Computed values

DFT (LDA) predicts that a 2D sheet of monoclinic BiLiCl4 (space group C2/m, monoclinic) (1 ML) has a calculated bandgap of 2.70 eV.
r2SCAN+rVV10 gives monoclinic ordered Zr0.5Ti0.5Si2 (space group Pm, monoclinic) a calculated bandgap of 0.00 eV.
SCAN gives Y2GeSiO7 (space group Cm) a calculated bandgap of 4.86 eV.
DFT-PBEsol predicts that the (010) surface of TaNbCN (space group Pmm2) (11.0 Å film) has a calculated bandgap of 0.00 eV.
rSCAN predicts that the (100) face of orthorhombic GaB2N3 (space group Imm2, orthorhombic) (5.4 Å thick) has a calculated bandgap of 2.71 eV.
PBE+D3(BJ) predicts that monoclinic SnVS4 (space group C2/m, monoclinic) has a calculated bandgap of 0.00 eV.
In experiments on bulk YVO4 (I41/amd), the optical gap is 4.0 eV (absorption edge, approximate). DFT-PBEsol predicts that the (001) face of scheelite-type yttrium orthovanadate (space group I4_1/a, tetragonal) (8.3 Å thick) has a calculated bandgap of 2.79 eV.
HSE06@PBE predicts that the (010) face of monoclinic GeSi2N4 (space group P2_1/m, monoclinic) (4.4 Å thick) has a calculated bandgap of 1.91 eV.
Experiment gives W0.5Mo0.5S2 (alloy, P63/mmc) a band gap of 1.4 eV (photoluminescence at ambient conditions). HSE06@PBE gives orthorhombic ordered W0.5Mo0.5S2 (space group Pmma, orthorhombic) a calculated bandgap of 1.27 eV.
DFT-PBEsol gives the (110) face of tetragonal NiCo2Mo2 (space group I4/mmm, tetragonal) (5.5 Å thick) a calculated bandgap of 0.00 eV.
HSE06@PBE gives a thin (100)-oriented layer of hafnium oxide (approximately 8 Å thick, with Se on the outermost O sites) a calculated bandgap of 1.69 eV.
Measurements on W0.5Mo0.5Se2 (monolayer, P63/mmc) find an optical gap of 1.65 eV (monolayer, 12 K, photoluminescence). DFT-PBE predicts that a 2D sheet of orthorhombic ordered W0.5Mo0.5Se2 (space group Pmmn, orthorhombic) (1 ML) has a calculated bandgap of 1.54 eV.
PBE0@PBE gives monoclinic Al2Si2O7 (space group C2/c, monoclinic) a calculated bandgap of 7.96 eV.
In the lab, Si0.5Ge0.5 (alloy, amorphous) shows an optical gap of 1.43 eV (film, hydrogenated a-Si,Ge:H, about 50 at.% Ge, magnetron sputtered, Tauc plot). PBE0@PBE predicts that the (110) face of zinc-blende Si0.5Ge0.5 (space group F-43m, cubic) (7.8-Å-thick slab passivated with hydrogen) has a calculated bandgap of 2.49 eV.
DFT-HSE06 predicts that the (11-20) face of trigonal ZnHgMgTe3 (space group P3m1, trigonal) (6.7 Å thick) has a calculated bandgap of 2.29 eV.
TPSS gives tetragonal CuInY2 (space group P4/mmm, tetragonal) a calculated bandgap of 0.00 eV.